First-principles data

We ran PET-OMat-S (machine-learned potential) on Ga3InO6 (Cm) and found that its atomic volume is 12 Å³/atom. We ran PBE on Dy2Cr15Si2 (R-3m) and found that its atomic volume is 14 Å³/atom. We ran SevenNet-0 (machine-learned potential) on Ti3Ni3Al2 (Pm) (+2% biaxial strain in the (001) plane) and found that its atomic volume is 14 Å³/atom. When TiSiO4 (titanium orthosilicate) (F-43m) (at 6 GPa) is calculated with MACE-MPA-0+D3(BJ) (machine-learned potential), the atomic volume is 20 Å³/atom. We ran MEAM (force field) on PdCo3 (Imm2) and found that its atomic volume is 12 Å³/atom. When BaNCTeCl (P21/m) is calculated with SevenNet-l3i5 (machine-learned potential), the atomic volume is 28 Å³/atom. We ran rev-vdW-DF2 on TlAgLu2 (Fm-3m) (at 6 GPa) and found that its atomic volume is 22 Å³/atom. We ran MACE-MPA-0+D3(BJ) (machine-learned potential) on Ca2TiPtO6 (C2/m) and found that its atomic volume is 11 Å³/atom. When Cs2AgAsBr6 (Fm-3m) is calculated with PET-OMat-S (machine-learned potential), the atomic volume is 34 Å³/atom. When Pb4Sn3Si3 (Cm) is calculated with MACE-MPA-0 (machine-learned potential), the atomic volume is 32 Å³/atom. We ran MACE-MPA-0 (machine-learned potential) on Cu2TiSc (P4/mmm) (-1.2% biaxial strain in the (001) plane) and found that its atomic volume is 16 Å³/atom. When Zr2GeSiO8 (I-4) (-2% uniaxial strain along [100]) is calculated with PET-OMAD-S (machine-learned potential), the atomic volume is 10 Å³/atom. We ran PET-OMAD-S+D3(BJ) (machine-learned potential) on chalcopyrite zinc tin phosphide (I-42d) (+1.6% biaxial strain in the (100) plane) and found that its atomic volume is 22 Å³/atom. We ran PBE on WMo7N8 (Cm) (at 6 GPa) and found that its atomic volume is 10 Å³/atom. When α-lanthanum dicarbide (-0.8% uniaxial strain along [001]) is calculated with r2SCAN, the atomic volume is 17 Å³/atom. In experiments on unstrained LaC2 (I4/mmm), the volume is 16.95 Å³/atom (diffraction). When ZnMgO2 (P3m1) is calculated with MACE-MPA-0 (machine-learned potential), the atomic volume is 12 Å³/atom. When PdPb4 (Ccce) (+1% uniaxial strain along [010]) is calculated with PBEsol, the atomic volume is 27 Å³/atom. We ran PBE on TiSe2O6 (P21/c) (-3% biaxial strain in the (100) plane) and found that its atomic volume is 14 Å³/atom. Experiment gives unstrained TiSe2O6 (P21/c) a volume of 13.75 Å³/atom (diffraction). When SnAgMgLi (F-43m) is calculated with PBEsol, the atomic volume is 18 Å³/atom. We ran SevenNet-0 (machine-learned potential) on Ga5AlN6 (P3m1) (-1.2% biaxial strain in the (10-10) plane) and found that its atomic volume is 11 Å³/atom. We ran PBE on Hf2GeSiO8 (I-4) (+2% biaxial strain in the (100) plane) and found that its atomic volume is 10 Å³/atom. When MgCoMn4O8 (F222) is calculated with PBE+U, the atomic volume is 11 Å³/atom. We ran CHGNet 0.3.0 (machine-learned potential) on AlSc3N4 (Pm) (+2% uniaxial strain along [100]) and found that its atomic volume is 13 Å³/atom. We ran PET-OMAD-S+D3(BJ) (machine-learned potential) on sulvanite-type copper tantalum sulfide and found that its atomic volume is 19 Å³/atom. We ran PBEsol on SnPdTh (F-43m) and found that its atomic volume is 25 Å³/atom. When Sn2P (I41/amd) is calculated with PBEsol, the atomic volume is 23 Å³/atom. We ran SevenNet-0 (machine-learned potential) on Sn2ZrGeO8 (Cmm2) and found that its atomic volume is 12 Å³/atom. When LiTi2S4 (Fd-3m) is calculated with PBEsol, the atomic volume is 18 Å³/atom. When CuAl2 (P-3m1) (+4.5% biaxial strain in the (11-20) plane) is calculated with PET-OMat-S (machine-learned potential), the atomic volume is 15 Å³/atom. Experimentally, unstrained CuAl2 (I4/mcm) has a volume of 14.96 Å³/atom (diffraction). When AlGaAs2 (P-4m2) (-0.8% biaxial strain in the (001) plane) is calculated with PET-OMat-S (machine-learned potential), the atomic volume is 23 Å³/atom. When IrPdSi2 (Pmn21) is calculated with PBE, the atomic volume is 15 Å³/atom. We ran CHGNet 0.3.0 (machine-learned potential) on CrAgSeTe (R3m) (at 4 GPa) and found that its atomic volume is 24 Å³/atom.